Calculated properties

PBE+U predicts that Na2MgVF8 (I-4) has a maximum site-projected spin moment of 1.000 μ_B.
EAM (force field) predicts that AgTa2 (#140) (remark: without LO-TO splitting) has a maximum zone-center phonon frequency (no LO-TO splitting) of 256 cm-1.
HSE06@PBE gives BiCl3 (P-3) a calculated E_gap of 4.1 eV.
DFT-PBEsol predicts that CuAu-ordered Ga2PAs (P-4m2) (-0.5% uniaxial strain along [001]) has an a-axis lattice constant of 3.929 angstrom, a unit-cell parameter c of 5.518 angstrom, a density of 4.784 g/cm^3, a ⟨dNN⟩ of 2.386 angstrom, a minimum first-shell coordination distance d_min of Ga of 2.372 angstrom and a d_max from Ga to its first coordination shell of 2.430 angstrom.
DFT-PBEsol predicts that SnGeSTe (#160) (-2.4% biaxial strain in the (0001) plane) has an out-of-plane strain ε⊥ for the (0001) orientation of 2.748 %.
PW91 predicts that TlAgGe2O6 (#148) (on the lattice of AgInGe2O6) has a calculated min. direct gap of 0.585 eV.
DFT-r2SCAN predicts that NbMo3N4 (P-3m1) has a V/N of 10 A^3/atom.
DFT-PBEsol gives Al2CoRu (#123) a compression modulus of 204 GPa.
DFT-PBEsol gives tetragonal perovskite TiBaO3 (+1% uniaxial strain along [100]) (remark: without LO-TO splitting) a maximum zone-center phonon frequency (no LO-TO splitting) of 514 cm-1. In experiments on unstrained TiBaO3 (P4mm), the highest zone-centre phonon is 515 cm⁻¹ (single crystal, Raman).
PBE+D3 predicts that Ba2PSbO6 (#225) has a min. optical phonon freq. at Γ (imag. as negative) of -131.2 cm-1.
PBE+D3(BJ) predicts that WPI (P-6m2) (at 2 GPa) has a V/N of 19 A^3/atom.
DFT-PBE gives PbGeSi4 (Imm2) (remark: doubtful: it includes the strain energy of another functional's geometry) an E_form of 0.2 eV atom⁻¹.
PET-OMat-S (machine-learned potential) predicts that GaMnTe2I (#10) has an E_form of -0.1 eV atom⁻¹.
DFT-PBE predicts that WCaO4 (#88) (-1% biaxial strain in the (001) plane) has an out-of-plane strain ε⊥ for the (001) orientation of 0.790 %.
DFT-PBEsol predicts that TaZrC2 (#166) (-2% uniaxial strain along [0001]) has a V/N of 12 A^3/atom.
DFT (LDA) gives MoAsF (R3m) (+2.25% uniaxial strain along [1-100], other dimensions held) (remark: doubtful) an effective mass of electrons of 0.99 mₑ.